DFT (PBEsol) run on Ga₂NP (space group P3m1), uniaxial strain ε = -1.2% along [0001] finished: cell volume per atom = 15.4 Å^3/atom
PET-OMat-S (machine-learned potential) run on NbV₂TiO₈ (space group Pm) finished: cell volume per atom = 17.9 Å^3/atom
PET-OMat-S (machine-learned potential) run on Zn₅S₃Se₂ (space group Cm) finished: cell volume per atom = 21.5 Å^3/atom
DFT (PBEsol) run on Co₆MgGe₆ (space group P6/mmm) finished: cell volume per atom = 12.7 Å^3/atom; vs experiment: volume 13.27 Å³/atom (diffraction)
PET-OMat-S (machine-learned potential) run on Nb₅ZrCN₅ (space group P3m1), at a pressure of 8 GPa finished: cell volume per atom = 11.0 Å^3/atom
DFT-LDA run on GaBAsSb (space group Pmm2) finished: cell volume per atom = 19.7 Å^3/atom
DFT (PBEsol) run on Pb₃GeSn₂ (space group Imm2), (010) in-plane biaxial strain of +3% finished: cell volume per atom = 37.2 Å^3/atom
DFT-LDA run on SnCuInAg (space group Pm) finished: cell volume per atom = 18.8 Å^3/atom
AM05 run on Be2TaScGa2 (space group P-3m1), at 4 GPa finished: cell volume per atom = 13.6 Å^3/atom
PBE+D3(BJ) run on NbWS₃Te (space group P6̄m2) finished: cell volume per atom = 19.3 Å^3/atom
rigid-ion Morse (force field) run on orthorhombic tridymite (SiO₂) (space group C222₁), (001) in-plane biaxial strain of +1.5% finished: cell volume per atom = 15.7 Å^3/atom; vs experiment: unstrained SiO2 (C2221): volume 15.08 Å³/atom (diffraction)
DFT (PBE) run on Hf₂SrBaO₆ (space group Pmm2), (100) in-plane biaxial strain of +3% finished: cell volume per atom = 15.3 Å^3/atom
DFT (r2SCAN) run on Pb2SSe (space group R-3m), +1% biaxial strain in the (0001) plane finished: cell volume per atom = 28.3 Å^3/atom
DFT (PBEsol) run on Pb2SnTiO6 (space group P4mm), +1% biaxial strain in the (001) plane finished: cell volume per atom = 13.3 Å^3/atom
GFN1-xTB (tight binding) run on Zr4Se5S3 (space group Cm) finished: cell volume per atom = 22.8 Å^3/atom
DFT (PBEsol) run on Al₅InN₂As₄ (space group Pmm2) finished: cell volume per atom = 18.6 Å^3/atom